First-principles data

DFT-PBEsol gives TaIrSi [F-43m] (-2.25% biaxial strain in the (001) plane, other dimensions held) a calculated band gap of 0.63 eV.

revM11 gives CoPtF₆ [R-3] a calculated band gap of 10.12 eV.

SCAN+rVV10 predicts that CuGaTeSe [Cc] (remark: doubtful: it includes the strain energy of another functional's geometry) has a formation energy of -0.37 eV per atom.

DFT-PBEsol gives ScGaN2 [R-3m] (-1% uniaxial strain along [0001]) an energy relative to the unstrained cell of 1.316 meV/atom and a uniaxial stress, positive in tension of -3.886 GPa.

optB86b-vdW predicts that Nb₃V₃AlSn [R3] has a formation energy of -0.11 eV per atom.

r²SCAN+rVV10 gives Mg₃Sn₂ZnO₆ [Pm] a bulk modulus of 114 GPa.

HISS predicts that tetragonal TaNi₃ has a lowest optical phonon at the zone centre (negative if imaginary) of 167.5 cm⁻¹.

PET-OMAD-S (machine-learned potential) gives open-framework Si (Si24) [Cmcm] (remark: without LO-TO splitting) a highest zone-center phonon frequency of 520 cm⁻¹. When Si (diamond cubic, Fd-3m) is measured, the highest zone-centre phonon is 520 cm⁻¹ (single crystal, micro-Raman).

TM gives Pd2In3 [P-3m1] (-1.2% uniaxial strain along [0001]) a calculated band gap of 0.00 eV.

HSE12+SOC predicts that Ti₃Mo₂ [I4/mmm] has a density of states within about 0.2 eV of the Fermi level of 0.769 states/eV per atom.

SOGGA11 predicts that NbPt2 [Immm] (+1.6% biaxial strain in the (001) plane) has a volume of 16.0 Å³ per atom. When unstrained NbPt2 (Immm) is measured, the volume is 15.60 Å³/atom (diffraction).

r²SCAN+rVV10 predicts that HfZrSe₃Te [P3m1] (+2% biaxial strain in the (0001) plane, other dimensions held) (remark: doubtful: the gap is so narrow that the bands may be crossed or inverted) has a calculated smallest direct gap of 0.476 eV.

r²SCAN+D3(BJ)-ATM+SOC predicts that WPtAg [P4/nmm] (-1.2% biaxial strain in the (001) plane) has a density of states within about 0.2 eV of the Fermi level of 0.452 states/eV per atom, an energy relative to the unstrained cell of 5.898 meV/atom and a mean in-plane stress, positive in tension of -4.761 GPa.

DFT-HSE06 gives Ba₂La₄SO₇ [R3m] a calculated band gap of 4.66 eV.

DFT-r2SCAN predicts that V₂WSi₂ [P4/mbm] has a density of states within about 0.2 eV of the Fermi level of 0.699 states/eV per atom.

WC gives TiCoNiZn [F222] (remark: doubtful: the average over energy may be far from the value at the Fermi level itself, and can even change the other way) a density of states within about 0.4 eV of the Fermi level of 0.607 states/eV per atom.